Calculations on Lu2ScS4 (Cm) with r²SCAN yield an energy of formation of -2.30 eV per atom.
With MEAM (force field), we obtain for fcc Ir (Fm-3m) (-1.5% uniaxial strain along [111]) an energy relative to the unstrained cell of 6.638 meV/atom and a uniaxial stress, positive in tension of -10.07 GPa.
Calculations on MgBi2F8 (C2/m) with SevenNet-l3i5 (machine-learned potential) yield a shear modulus (Hill average) of 29.04 GPa, a Young's modulus (Hill average) of 75.22 GPa, a Poisson's ratio (Hill average) of 0.295, a longitudinal speed of sound in a polycrystal of 4.037 km/s, a transverse speed of sound in a polycrystal of 2.177 km/s and an elastic Debye temperature of 295.8 K.
Calculations on Hg4S2SeTe (I-4) with Stillinger-Weber (force field) (remark: without LO-TO splitting) yield a top optical phonon of 338 cm⁻¹.
Calculations on BaReN3 (Cmcm) with DFT-LDA yield a calculated band gap of 0.00 eV.
Calculations on NaRhSe2 (R-3m) with HISS (remark: without LO-TO splitting) yield a top optical phonon of 262 cm⁻¹.
With r²SCAN, we obtain for La2Ag4ZnIn3 (Amm2) (under +2.25% shear between [100] and [010]) (remark: without LO-TO splitting) a top optical phonon of 218 cm⁻¹.
Experiment gives ThO2 (Fm-3m) a highest zone-centre phonon of 465.7 cm⁻¹ (Raman). Calculations on ThO2 (Fm-3m) with r²SCAN (remark: without LO-TO splitting) yield a top optical phonon of 452 cm⁻¹.
Calculations on Rb2Li2PtO4 (C2/m) with r²SCAN (remark: without LO-TO splitting) yield a top optical phonon of 710 cm⁻¹.
With EAM (force field), we obtain for MgTi (Cmme) (remark: doubtful: it relaxed to a cell whose proportions differ from the given one's by over 8%) a volume of 20.1 Å³ per atom.
Calculations on AgAuIn4 (P4/mmm) with r²SCAN yield a volume of 23.9 Å³ per atom.
Measurements on unstrained In2O3 (bixbyite) find a band gap of 2.7 eV (approximate, at zone centre, ARPES). With HSE, we obtain for In2O3 (Pbcn) ((001) plane strained biaxially by +3%) a calculated band gap of 2.15 eV.